First-principles data

| Crystal | Symmetry | System | Theory | Remark | Result | experiment |
|---|---|---|---|---|---|---|
| TiTaO₄ | Pnc2 | - | DFT-r2SCAN | - | largest spin moment on one atom 0.830 μB | - |
| NiCd₆ | R3̄m | in the NiAg₆ lattice | DFT-PBEsol | - | theoretical band gap 0.00 eV | - |
| HfTe | I41md | - | WC | - | theoretical band gap 0.00 eV | - |
| ScRhGa | Pnma | in the ScRhSi lattice | PBEsol+DMFT | - | largest lasting moment of a d shell in the paramagnet 0.036 μB; largest instantaneous moment of a d shell 1.175 μB; mass enhancement of the quasiparticles 1.022 | - |
| Pd₂NiPtGe₂ | P4̄m2 | - | MACE-MPA-0 (machine-learned potential) | - | formation energy -0.46 eV/atom | - |
| Ga3Al2P4Sb | Imm2 | - | DFT-PBEsol | - | transverse speed of sound in a polycrystal 3.367 km/s; elastic Debye temperature 398.9 K | - |
| Fe₅CoRh₂ | I4/mmm | - | WC | - | magnetic moment 2.21 μB/atom | - |
| ordered Sr₀.₅Ca₀.₅TiO₃ | I4̄2m | - | DFT-r2SCAN | - | volume 11.6 Å³/atom | - |
| Sr₂LuInTe₄ | P2/m | ordering with P2/m symmetry, 46% of pairs unlike | PBE0 | - | theoretical band gap 0.99 eV | - |
| NiPS₃ | C2/m | +1% [100] uniaxial strain | rev-vdW-DF2 | - | volume 18.2 Å³/atom | - |
| Cr₃Si | Fm3̄m | - | DFT-PBEsol | without LO-TO splitting | highest zone-center phonon 390 cm-1 | - |
| Rb₄AuI₂Cl | P1̄ | - | PET-OMat-S (machine-learned potential) | - | transverse speed of sound in a polycrystal 1.189 km/s; elastic Debye temperature 108.9 K | - |
| C₅H₅BO₄ | P2₁/c | (001) plane strained biaxially by -2.4% | r2SCAN+D3(BJ)-ATM | - | volume 9.3 Å³/atom | unstrained C5H5BO4 (P21/c): volume 9.85 Å³/atom (100 K, diffraction) |
| Mg₃STe₂ | Imm2 | - | PET-OMat-S (machine-learned potential) | - | volume 30.2 Å³/atom | - |
| CaPdAgSi₂ | I4̄m2 | - | DFT-HSE06 | - | theoretical band gap 0.00 eV | - |
| RhRu₆Pt | P6̄m2 | - | DFT-HSE06 | - | elastic constant C33 691.4 GPa; elastic constant C44 140.1 GPa; Poisson's ratio (Hill average) 0.280; longitudinal speed of sound in a polycrystal 6.499 km/s; transverse speed of sound in a polycrystal 3.594 km/s; elastic Debye temperature 501.6 K | - |
| Ag₂ScGaS₄ | I4̄2m | - | DFT-PBEsol | - | formation energy -0.79 eV/atom | - |
| FeCoSi | Pnma | (010) plane strained biaxially by +2.4% | DFT-HSE06 | - | density of states within about 0.4 eV of the Fermi level 0.334 states/eV per atom; spin polarisation near the Fermi level -35.09 %; largest spin moment on one atom 2.784 μB | - |
| ordered Ag₂Sn₀.₅Si₀.₅STe₂ | Cm | +1.2% [010] uniaxial strain | DFT-HSE06 | - | lattice constant a 7.427 Å; lattice constant b 13.54 Å; lattice constant c 6.877 Å; density 5.540 g/cm³; mean distance to the nearest neighbour 2.497 Å; shortest distance from Si to its first shell of neighbours 2.185 Å | - |
| PdNi12Ag3 | P4/mmm | - | DFT-PBEsol | - | density 9.961 g/cm³; mean distance to the nearest neighbour 2.545 Å; lattice constant a 3.617 Å; lattice constant c 14.45 Å; mean distance from the Pd site to its 12 nearest neighbours 2.536 Å | - |
| ordered SrHf₀.₅Ti₀.₅O₃ | P4mm | - | DFT-PBEsol | doubtful | electron effective mass 0.65 m_e | - |
| Cs2LiCrH6 | P-3m1 | on the lattice of Rb2LiCrH6 | MS2 | - | magnetic moment 0.30 μB/atom | - |
| TiNiSi₂ | Pmmm | in the TiPtSi₂ lattice | WC | - | magnetic moment 0.00 μB/atom | - |
| Rh₂CoAs | I4/mmm | - | DFT-r2SCAN | - | density of states within about 0.2 eV of the Fermi level 0.369 states/eV per atom; mean Fermi velocity 5.386 10⁵ m/s; spin polarisation near the Fermi level 12.48 %; largest spin moment on one atom 1.947 μB; orbital moment of the most magnetic element 0.072 μB | - |
| Au₄Ga₃Bi₃ | P3m1 | - | DFT-PBEsol | - | volume 23.0 Å³/atom | - |
| TlVN₂ | Fd3̄m | - | PET-MAD-S 1.6 (machine-learned potential) | - | volume 17.3 Å³/atom | - |
| ZnS2O7 | P-1 | - | vdW-DF2 | doubtful: it includes the strain energy of another functional's geometry | formation energy -1.31 eV/atom | - |
| Ca₂CrO₃I | P4/nmm | - | HSE06+D3(BJ) | doubtful | hole mass (harmonic mean over directions) 1.413 m_e | - |
| CsZnIrCl₆ | P312 | - | DFT-PBEsol | - | density 3.838 g/cm³; mean distance to the nearest neighbour 2.467 Å; lattice constant a 6.232 Å; lattice constant c 7.758 Å; mean distance from the Zn site to its 6 nearest neighbours 2.454 Å | - |
| CdHgZn2Te4 | Cm | -1% biaxial strain in the (001) plane | DFT-PBEsol | - | energy relative to the unstrained cell 1.525 meV/atom; mean in-plane stress, positive in tension -0.654 GPa | - |
| Sr2MgH6 | P-3m1 | +2% uniaxial strain along [11-20] | mBEEF | - | volume 12.8 Å³/atom | - |
| ilmenite-type ZnGeO₃ | - | shear strain of +3% between the [11̄00] and [0001] directions | PET-OMAD-S+D3(BJ) (machine-learned potential) | - | energy relative to the unstrained cell 0.838 meV/atom; shear stress 0.970 GPa | - |